| Crystal | Symmetry | Case | experiment | Method | Result |
|---|---|---|---|---|---|
| half-Heusler lithium zinc phosphide | - | at the lattice parameters of LiZnAs | - | DFT-LDA | Poisson's ratio (Voigt–Reuss–Hill average) 0.134; speed of sound (longitudinal, polycrystalline) 5.549 km/s; shear sound speed (polycrystalline) 3.607 km/s; Debye temperature from elastic constants 464.0 K |
| zinc-blende GaAs | F-43m | - | Poisson's ratio 0.24, Knoop hardness 750 kgf/mm² (50 g load), longitudinal speed of sound 5.24 km/s, transverse speed of sound 3.35 km/s (300 K), Debye temperature 355 K (zincblende) | DFT (r2SCAN) | Poisson's ratio (Voigt–Reuss–Hill average) 0.230; hardness (Vickers, empirical estimate) 7.200 GPa; speed of sound (longitudinal, polycrystalline) 5.073 km/s; shear sound speed (polycrystalline) 3.005 km/s; Debye temperature from elastic constants 349.8 K |
| sperrylite (platinum diarsenide) | - | - | Debye temperature 325 K (approximate) | DFT (PBEsol) | Poisson's ratio (Voigt–Reuss–Hill average) 0.255; speed of sound (longitudinal, polycrystalline) 5.098 km/s; shear sound speed (polycrystalline) 2.924 km/s; Debye temperature from elastic constants 370.0 K |
| As1 Br3 Ca3 | Pm-3m | - | - | DFT-LDA | Poisson's ratio (Voigt–Reuss–Hill average) 0.233; speed of sound (longitudinal, polycrystalline) 4.586 km/s; shear sound speed (polycrystalline) 2.707 km/s; Debye temperature from elastic constants 294.5 K |
| cubic barium titanate | Pm-3m | optimization started from an orthorhombic Pmmm cell | BaTiO3 (P4mm): Poisson's ratio 0.34 (ceramic, 298 K, about 99% dense, ultrasonic), longitudinal speed of sound 5.65 km/s (293 K, sample density 5.5 g/cm3), transverse speed of sound 3160 m/s, or 3.16 km/s (298 K, poled ceramic, constant D) | rigid-ion Morse (force field) | Poisson's ratio (Voigt–Reuss–Hill average) 0.272; speed of sound (longitudinal, polycrystalline) 6.808 km/s; shear sound speed (polycrystalline) 3.812 km/s; Debye temperature from elastic constants 539.7 K |
| rock-salt BaO | Fm-3m | - | Poisson's ratio 0.282 (rock salt, 280 K, adiabatic, Hill average of single-crystal constants, ultrasonic pulse), longitudinal speed of sound 4.528 km/s (rock salt, 296 K, adiabatic, Hill average of single-crystal constants, ultrasonic pulse), transverse speed of sound 2.476 km/s (rock salt, 296 K, adiabatic, Hill average of single-crystal constants, ultrasonic pulse), Debye temperature 370 K (rock salt, calorimetric, from very high temperature heat capacity) | DFT (PBE) | Poisson's ratio (Voigt–Reuss–Hill average) 0.283; speed of sound (longitudinal, polycrystalline) 4.452 km/s; shear sound speed (polycrystalline) 2.448 km/s; Debye temperature from elastic constants 291.9 K |
| carbon | Fd-3m | - | Poisson's ratio 0.07 (diamond, indenter), Vickers hardness 96 GPa (diamond), longitudinal speed of sound 17.5 km/s (diamond), transverse speed of sound 12.8 km/s (diamond), Debye temperature 1860 K (diamond, approximate value) | DFT (r2SCAN) | Poisson's ratio (Voigt–Reuss–Hill average) 0.070; hardness (Vickers, empirical estimate) 82.84 GPa; speed of sound (longitudinal, polycrystalline) 18.34 km/s; shear sound speed (polycrystalline) 12.47 km/s; Debye temperature from elastic constants 2272 K |
| fluorite TiO2 | Fm-3m | - | TiO2 (P42/mnm): Poisson's ratio 0.28 (296 K, purity 99.6%, sample density 4.01 g/cm3) | DFT (PBE) | Poisson's ratio (Voigt–Reuss–Hill average) 0.350 |
| magnesium oxide | F-43m | - | MgO (Fm-3m): Poisson's ratio 0.18 (295 K, Voigt-Reuss-Hill average of measured elastic constants), longitudinal speed of sound 9.771 km/s (polycrystal, 99.95% dense, 295 K, ultrasonic interferometry), transverse speed of sound 6.03 km/s, Debye temperature 945 K (300 K, from elastic constants) | DFT-LDA | Poisson's ratio (Voigt–Reuss–Hill average) 0.339; speed of sound (longitudinal, polycrystalline) 8.217 km/s; shear sound speed (polycrystalline) 4.053 km/s; Debye temperature from elastic constants 598.9 K |
| zinc-blende cadmium sulfide | F-43m | - | CdS (P63mc): Poisson's ratio 0.364 (isotropic average of measured elastic constants), transverse speed of sound 1.79 km/s, Debye temperature 219 K; CdS (wurtzite, P63mc): longitudinal speed of sound 4.24 km/s | DFT (r2SCAN) | Poisson's ratio (Voigt–Reuss–Hill average) 0.373; speed of sound (longitudinal, polycrystalline) 4.220 km/s; shear sound speed (polycrystalline) 1.900 km/s; Debye temperature from elastic constants 216.9 K |
| zinc-blende GaN | F-43m | - | Knoop hardness 1830 kgf/mm² (zincblende); GaN (P63mc): Poisson's ratio 0.255 (isotropic average of measured elastic constants), longitudinal speed of sound 7.799 km/s (single crystal, average of measured single-crystal elastic constants), transverse speed of sound 4.444 km/s (single crystal, average of measured single-crystal elastic constants); GaN (wurtzite, P63mc): Debye temperature 600 K | optB88-vdW | Poisson's ratio (Voigt–Reuss–Hill average) 0.254; hardness (Vickers, empirical estimate) 14.28 GPa; speed of sound (longitudinal, polycrystalline) 6.998 km/s; shear sound speed (polycrystalline) 4.021 km/s; Debye temperature from elastic constants 582.6 K |
| alpha-cesium lead bromide | - | - | - | DFT-LDA | Poisson's ratio (Voigt–Reuss–Hill average) 0.325; speed of sound (longitudinal, polycrystalline) 2.763 km/s; shear sound speed (polycrystalline) 1.406 km/s; Debye temperature from elastic constants 139.4 K |
| alpha-cesium chloride | Pm-3m | - | Poisson's ratio 0.27, longitudinal speed of sound 2.82 km/s (CsCl type, 286 K, Hill average from single-crystal constants, ultrasonic pulse), transverse speed of sound 1.586 km/s (CsCl type, 298 K, Hill average from single-crystal constants, ultrasonic pulse), Debye temperature 174 K (CsCl type, calorimetric) | r2SCAN+D3(BJ) | Poisson's ratio (Voigt–Reuss–Hill average) 0.243; speed of sound (longitudinal, polycrystalline) 3.014 km/s; shear sound speed (polycrystalline) 1.757 km/s; Debye temperature from elastic constants 178.3 K |
| rock-salt ScN | Fm-3m | - | Debye temperature 721 K | DFT (PBEsol) | Poisson's ratio (Voigt–Reuss–Hill average) 0.191; speed of sound (longitudinal, polycrystalline) 9.978 km/s; shear sound speed (polycrystalline) 6.164 km/s; Debye temperature from elastic constants 905.1 K |
| zinc-blende ZnSe | - | - | Poisson's ratio 0.28 (sphalerite, CVD material), longitudinal speed of sound 4.58 km/s, transverse speed of sound 2.46 km/s, Debye temperature 273 K (cubic, 300 K) | PBEsol+D3(BJ)+SOC | Poisson's ratio (Voigt–Reuss–Hill average) 0.318; speed of sound (longitudinal, polycrystalline) 4.446 km/s; shear sound speed (polycrystalline) 2.296 km/s; Debye temperature from elastic constants 274.1 K |
| rubidium niobate | Pm-3m | - | - | DFT (PBEsol) | Poisson's ratio (Voigt–Reuss–Hill average) 0.231; speed of sound (longitudinal, polycrystalline) 7.823 km/s; shear sound speed (polycrystalline) 4.628 km/s; Debye temperature from elastic constants 648.2 K |